{"compound": "NbTi5N6", "space_group": "P-3m1", "method": "PBE", "formation energy [eV atom⁻¹]": -1.62}
{"compound": "Sr2BiTaO6", "space_group": "P4/mmm", "method": "MACE-MPA-0 (machine-learned potential)", "formation energy [eV atom⁻¹]": -2.49}
{"compound": "ZrGeO4", "space_group": "P-421m", "method": "SevenNet-l3i5 (machine-learned potential)", "formation energy [eV atom⁻¹]": -2.37}
{"compound": "Al6TaTi", "space_group": "P4/mmm", "method": "PBEsol", "formation energy [eV atom⁻¹]": -0.37}
{"compound": "TaTi2KO6", "space_group": "P4mm", "method": "MACE-MPA-0 (machine-learned potential)", "remark": "not the ground state", "formation energy [eV atom⁻¹]": -2.73}
{"compound": "SnEuO2Cl2", "space_group": "P4mm", "method": "PBEsol", "formation energy [eV atom⁻¹]": -1.98}
{"compound": "TiSiC2", "space_group": "R3m", "method": "PBEsol", "formation energy [eV atom⁻¹]": -0.07}
{"compound": "Sb2GaAs3", "space_group": "I-4m2", "method": "PBEsol", "formation energy [eV atom⁻¹]": 0.16}
{"compound": "LuAlO3", "space_group": "R-3", "method": "SevenNet-0 (machine-learned potential)", "formation energy [eV atom⁻¹]": -3.29}
{"compound": "CaLu2S4", "space_group": "Fd-3m", "method": "PBEsol", "remark": "doubtful: it includes the strain energy of another functional's geometry", "formation energy [eV atom⁻¹]": -2.12}
{"compound": "TiAl2BaO6", "space_group": "R32", "method": "MACE-MPA-0+D3(BJ) (machine-learned potential)", "formation energy [eV atom⁻¹]": -2.87}
{"compound": "ScSn2", "space_group": "Fd-3m", "method": "r2SCAN", "formation energy [eV atom⁻¹]": 0.06}
{"compound": "Nb2Si3C3Sn2", "space_group": "R3m", "method": "PET-OMat-S (machine-learned potential)", "formation energy [eV atom⁻¹]": 0.35}
{"compound": "WNbS2Se2", "system": "2D sheet", "method": "PBE", "remark": "doubtful: it includes the strain energy of another functional's geometry", "formation energy [eV atom⁻¹]": -0.81}
{"compound": "ordered In0.8Ga0.2Sb", "space_group": "Cm", "method": "PBE", "formation energy [eV atom⁻¹]": -0.13}
{"compound": "AgCd2CCl", "space_group": "Imma", "system": "Ima2 order", "method": "PET-OMAD-S (machine-learned potential)", "formation energy [eV atom⁻¹]": 0.30}
{"compound": "Co2Al9", "space_group": "P21/c", "experiment": "formation enthalpy = -79.2 kcal/mol (298 K)", "method": "AM05", "remark": "doubtful: it includes the strain energy of another functional's geometry", "formation energy [eV atom⁻¹]": -0.32}
{"compound": "L21 Co2ZnGe", "method": "SevenNet-l3i5 (machine-learned potential)", "formation energy [eV atom⁻¹]": -0.17}
{"compound": "Ni2YLaSe6", "space_group": "P4/mmm", "method": "PBE", "formation energy [eV atom⁻¹]": -0.79}
{"compound": "AgNb", "space_group": "P4/mmm", "method": "PBEsol", "formation energy [eV atom⁻¹]": 0.23}
{"compound": "ordered Sn0.5Si0.5O2", "space_group": "P-6m2", "method": "PW91", "remark": "doubtful: it includes the strain energy of another functional's geometry", "formation energy [eV atom⁻¹]": -1.98}
{"compound": "InBP2", "space_group": "P-4m2", "method": "rSCAN", "formation energy [eV atom⁻¹]": -0.02}
{"compound": "ordered Sn0.5Ge0.25Si0.25O2", "space_group": "Cmmm", "method": "SevenNet-l3i5+D3(BJ) (machine-learned potential)", "formation energy [eV atom⁻¹]": -1.90}
{"compound": "Y4Pd4SiBi", "space_group": "P4/m", "method": "WC", "remark": "doubtful: it includes the strain energy of another functional's geometry", "formation energy [eV atom⁻¹]": -0.86}
{"compound": "PtCo", "space_group": "Pm-3m", "experiment": "PtCo (P4/mmm): formation enthalpy = -25 kJ/mol (thermochemical compilation)", "method": "r2SCAN", "formation energy [eV atom⁻¹]": -0.05}
{"compound": "HgCuNaTe2", "space_group": "P-4m2", "method": "PBE+D3(BJ)", "remark": "doubtful: it includes the strain energy of another functional's geometry", "formation energy [eV atom⁻¹]": -0.15}
{"compound": "Ga2ZnS2Se2", "space_group": "Cmm2", "method": "r2SCAN", "remark": "doubtful: it includes the strain energy of another functional's geometry", "formation energy [eV atom⁻¹]": -0.81}
{"compound": "Sr2AlNbO6", "space_group": "P4/mmm", "method": "SevenNet-l3i5 (machine-learned potential)", "formation energy [eV atom⁻¹]": -2.90}
{"compound": "IrRuO4", "space_group": "Cmmm", "method": "LDA", "formation energy [eV atom⁻¹]": -1.40}
{"compound": "TiSnSr2O6", "space_group": "Pmm2", "method": "PBE", "formation energy [eV atom⁻¹]": -2.64}
{"compound": "MnNiGeSn", "space_group": "F-43m", "method": "AM05", "formation energy [eV atom⁻¹]": 0.29}
{"compound": "ordered Mg0.5Zn0.5Al2O4", "space_group": "F-43m", "method": "PBE", "remark": "doubtful: it includes the strain energy of another functional's geometry", "formation energy [eV atom⁻¹]": -2.81}